Formula  Symmetry  Method  Calculated band gap [eV]  expt.
Cu3PSeS3  P21  DD-r²SCANH with spin-orbit coupling  1.8  Cu3PSeS3 (Pmn21): band gap 2.06 eV (photoelectrochemical analysis)
RbPaS3  I4/mcm  r²SCAN+rVV10  1.5  -